When NaCa$_{2}$PO in P4/mmm, no. 123 is calculated with DFT (PBEsol), the electron effective mass is 0.24 m_e.
We ran DFT (PBEsol) on LiLa2CuO2Se2 in P-4m2 and found that its volume is 17.7 Å³/atom.
When lanthanum scandate in P6$_{3}$/mmc, no. 194 is calculated with DFT (PBEsol), the lowest optical phonon at the zone centre (negative if imaginary) is 77.95 cm⁻¹.
We ran HSE06 hybrid DFT on ZrWCoSi$_{2}$ in I$\bar{4}$m2, no. 119 ((110)-plane biaxial strain: -3%) and found that its calculated band gap is 0.00 eV.
When Mg$_{2}$ZnC$_{3}$N$_{6}$ in C2/m, no. 12 (under 4 GPa) is calculated with DFT (PBEsol), the lowest optical phonon at the zone centre (negative if imaginary) is 143.4 cm⁻¹, the mean electronic relative permittivity is 3.938 and the long-wavelength refractive index (mean over directions) is 1.984.
When unstrained TiO2 (anatase, I41/amd) is measured, the highest zone-centre phonon is 639 cm⁻¹ (powder, Raman). We ran PET-OMAD-S (machine-learned potential) on anatase (titanium dioxide) (uniaxially strained by +0.8% along [001]) (remark: without LO-TO splitting) and found that its highest zone-center phonon is 616 cm-1.
When InH3 in Immm is calculated with LAK, the density of states within about 0.2 eV of the Fermi level is 0.087 states/eV per atom.
In the lab, Ce2O2Te (I4/mmm) shows a volume of 21.38 Å³/atom (diffraction). We ran HISS on Ce2O2Te in P-3m1 and found that its volume is 21.7 Å³/atom.